Calculated properties

According to BEEF-vdW, trigonal GeGaSbSe (P3m1) (remark: without LO-TO splitting) has a top zone-centre optical mode of 276 1/cm.
At the HSE06+D3 level, hexagonal BiSeCl (bismuth selenide chloride) (P6₃mc) (with the lattice vectors of BiSeBr) (remark: without LO-TO splitting) shows a top zone-centre optical mode of 209 1/cm.
According to r2SCAN, Nb2Ni3RhAl6 (I4mm) (at 20 GPa) (remark: without LO-TO splitting) has a top zone-centre optical mode of 430 1/cm.
According to HSE06, tetragonal FeIr₂Mg₃ (P4/mmm) (remark: not the ground state; without LO-TO splitting) has a top zone-centre optical mode of 380 1/cm.
According to MACE-MPA-0+D3(BJ) (machine-learned potential), tetragonal Cd₅OSe₄ (I4̄m2) (remark: without LO-TO splitting) has a top zone-centre optical mode of 321 1/cm.
At the PBEsol level, chalcopyrite copper aluminum telluride (+3% equibiaxial strain in (100), other strain components zero) (remark: without LO-TO splitting) shows a top zone-centre optical mode of 294 1/cm.
At the rVV10 level, 2H-tungsten(IV) selenide (P6₃/mmc) (remark: without LO-TO splitting) shows a top zone-centre optical mode of 289 1/cm. When it is measured, the highest zone-centre phonon is 310 cm⁻¹ (resonant Raman scattering).
According to PET-MAD-S 1.6 (machine-learned potential), Na2SnGeCl6 (R3) (on the lattice of Na2SnGeBr6) (remark: doubtful: a control may not isolate what it is meant to, or may not be quite as described; without LO-TO splitting) has a top zone-centre optical mode of 309 1/cm.
At the r2SCAN level, tetragonal TaVCu₆Zn₄ (I4/mmm) (strained +3.6% in shear between [110] and [001]) (remark: without LO-TO splitting) shows a top zone-centre optical mode of 281 1/cm.
At the PET-OMat-S (machine-learned potential) level, orthorhombic Ga₃Al₂AsBi₄ (Imm2) (with the lattice vectors of Ga₃Al₂AsSb₄) (remark: without LO-TO splitting) shows a top zone-centre optical mode of 323 1/cm.
At the PBEsol level, tetragonal ZrIn₂Zn (I4/mmm) (remark: without LO-TO splitting) shows a top zone-centre optical mode of 184 1/cm.
According to PET-OMat-S (machine-learned potential), tetragonal CdCN₂ (cadmium carbodiimide) (I4̄2d) (remark: without LO-TO splitting) has a top zone-centre optical mode of 2058 1/cm.
According to MACE-MPA-0 (machine-learned potential), SrCaAu2Ga2 (P-3m1) (remark: without LO-TO splitting) has a top zone-centre optical mode of 171 1/cm.
According to PBEsol, orthorhombic HfNbTa₂Ge₂ (Cmcm) (at a pressure of 10 GPa) (remark: without LO-TO splitting) has a top zone-centre optical mode of 295 1/cm.
At the PET-OMat-S (machine-learned potential) level, tetragonal Ag₂Rh₃Zn (P4/mmm) (with the lattice vectors of Ag₂Cu₃Zn) (remark: without LO-TO splitting) shows a top zone-centre optical mode of 263 1/cm.
At the optPBE-vdW level, TiZnAl (P-6m2) (remark: without LO-TO splitting) shows a top zone-centre optical mode of 343 1/cm.